DFT results

## cubic Sc-Zr-Ru-Zn compound ScZrRuZn (No. 216)
GGA-PBEsol results
lowest optical phonon at the zone centre (negative if imaginary): 101.2 cm⁻¹
electron-phonon coupling constant λ: 0.629
electrons' mean free path at 300 K: 2.994 nm

## tetragonal Al4PAs2Sb (No. 82)
GGA-PBEsol results
volume: 24 Å³/atom

## orthorhombic indium gallium phosphide (InGa3P4) (No. 38)
r²SCAN results
density: 4.306 g/cm³
mean distance to the nearest neighbour: 2.383 Å
lattice constant a: 3.933 Å
lattice constant b: 7.878 Å
lattice constant c: 11.15 Å
mean distance from the P site to its 4 nearest neighbours: 2.413 Å

## hexagonal Y-Hf-Pt-Ga compound YHfPt4Ga2 (No. 187)
BEEF-vdW results
volume: 18 Å³/atom

## tetragonal yttrium titanium nitride (YTi2N3) (No. 139)
HSE results
calculated band gap: 0.0 eV

## orthorhombic Lu-Zr compound LuZr3 (No. 25)
r²SCAN results
electron-phonon coupling constant λ: 0.373
electrons' mean free path at 300 K: 4.889 nm

## Sc2Se3 (Pnma)
r²SCAN results
volume: 21 Å³/atom

## NaAg4Br5 (I4/mmm), -0.8% biaxial strain in the (001) plane
HSE results
calculated band gap: 2.2 eV

## Nb4Rh (R-3m)
r2SCAN+SOC results
volume: 17 Å³/atom

## Föppl-structure lithium peroxide, -0.8% biaxial strain in the (10-10) plane
DD-PBE0 results
calculated band gap: 5.9 eV
experiment: unstrained LiO (P63/mmc): optical gap = 3.0 eV (powder, 295 K, UV/Vis diffuse reflectance)

## cubic In-Ga-Bi compound In3GaBi4 (No. 215)
GGA-PBEsol results
remark: doubtful: two programs disagree under PBEsol; metallic, and in good metals electrons carry most of the heat; the lattice part leaves out scattering by electrons, so may be too high
mean lattice thermal conductivity at 300 K: 3.026 W/(m K)
mean lattice thermal conductivity at 300 K with a single isotope of each element: 3.028 W/(m K)

## NbVP (P-62m)
MGGAC results
density of states within about 0.2 eV of the Fermi level: 0.474 states/eV per atom

## hexagonal Co-Pd compound CoPd5 (No. 189)
HSE results
remark: doubtful: the run may have ended in a false, metastable or unconverged electronic or spin state
formation energy: -0.1 eV/atom

## tetragonal Sr2Mo4SiGe3C2 (No. 107)
vdW-DF-cx results
calculated band gap: 0.0 eV

## tetragonal La-Y-Au compound LaY4Au (No. 123)
GGA-PBEsol results
volume: 29 Å³/atom

## rhombohedral lutetium indium selenide (LuInSe2) (No. 160)
HSE results
calculated band gap: 1.1 eV